HSE06 predicts that monazite-type NdVO4 (remark: 4f levels left out) has a calculated band gap of 5.07 eV. Experiment gives NdVO4 (P21/c) an optical gap of 3.26 eV (monazite, 298 K, metastable, recovered after decompression from 12 GPa, optical absorption).
r²SCAN gives monoclinic Tl2ZnB2O5 in C2 a calculated band gap of 3.04 eV.
HSE06 gives Y5Ru2O12 in C2/m a calculated band gap of 2.25 eV.
r2SCAN+D4 gives monoclinic AgBiI4 in P2/c a calculated band gap of 2.28 eV. Measurements on AgBiI4 (rudorffite, hexagonal setting, R-3m) find a band gap of 1.72 eV (powder, UV-vis diffuse reflectance).
HSE06 predicts that β-V2O(PO4) in I4_1/amd has a calculated band gap of 0.00 eV. Measurements on V2O(PO4) (C2/c) find a band gap of 0.48 eV (thermal activation of resistivity).
HSE06 gives CsRbMo3Tc3Sb3Se3 in P21/m a calculated band gap of 0.35 eV.
r²SCAN gives cubic Tc2AlSi in Fm-3m a calculated band gap of 0.00 eV.
r2SCAN+rVV10 predicts that hexagonal Ba3PoS2 in P6_3/mmc has a calculated band gap of 1.41 eV.
HSE06 gives BiTaO4 in Pnna a calculated band gap of 4.44 eV. When BiTaO4 (phase not stated) is measured, the band gap is 2.6 eV.
HSE06+D3 predicts that rhombohedral Bi3InS6 in R3m has a calculated band gap of 1.27 eV.
HSEsol gives LiGdMg14Se16 in I4/mmm a calculated band gap of 2.53 eV.
HSE06 gives YZn2AuO4 in P-3m1 a calculated band gap of 2.68 eV.
r²SCAN predicts that orthorhombic AgCu2TaTe2S2 in P222 has a calculated band gap of 1.41 eV.
GW (G0W0 from r2SCAN) gives triclinic Li6Be2O5 in P-1 a calculated band gap of 8.38 eV.
HSE06 gives tetragonal LiMg2AlTe4 in I-42m a calculated band gap of 3.32 eV.
HSE06 gives LiMgAlS3 in Cc a calculated band gap of 4.92 eV.
r2SCAN+rVV10 predicts that rhombohedral ScInSe2 in R-3m has a calculated band gap of 0.00 eV.
HSE06 predicts that Pr8CoV3O16(AsO4)4 in I-42m (remark: 4f levels left out) has a calculated band gap of 2.77 eV.
DD-RSH-CAM with spin-orbit coupling gives monoclinic Sr3WO6 in P2_1/c a calculated band gap of 5.91 eV.
HSE06 predicts that tetragonal In3AlSe4 in I-42m has a calculated band gap of 0.35 eV.
HSE06 gives rhombohedral DyBO3 in R-3c (remark: 4f levels left out) a calculated band gap of 6.92 eV.
HSE06 predicts that cubic Li5AlH2F6 in P4_332 has a calculated band gap of 6.64 eV.
r2SCAN+rVV10 predicts that Ca3Mg2As3 in P63/mcm has a calculated band gap of 0.00 eV.
HSE06 gives monoclinic Ba4WO7 in P2_1 a calculated band gap of 4.21 eV.
HSE06 gives KTaO3 in Pm-3m a calculated band gap of 3.58 eV. Experiment gives KTaO3 (Pm-3m) a band gap of 3.4 eV.
HSE06 gives Ta2O5 in C2/m a calculated band gap of 3.11 eV. In the lab, Ta2O5 (phase not stated) shows a band gap of 4.0 eV (approximate).
HSE06 predicts that hexagonal RbBa2PCl2 in P6_3/mmc has a calculated band gap of 2.10 eV.
HSE06 gives tetragonal NaGe in I4_1/a a calculated band gap of 0.00 eV.
HSE06 gives tetragonal Ca15Eu(O2)16 in I4/mmm a calculated band gap of 2.03 eV.
HSE06 predicts that monoclinic NbS2I2 in C2/m has a calculated band gap of 2.19 eV.
r²SCAN predicts that tetragonal Mg15PdHf16N32 in I-4m2 has a calculated band gap of 0.80 eV.
evGW0 gives tetragonal B2AsP in I-42d a calculated band gap of 2.07 eV.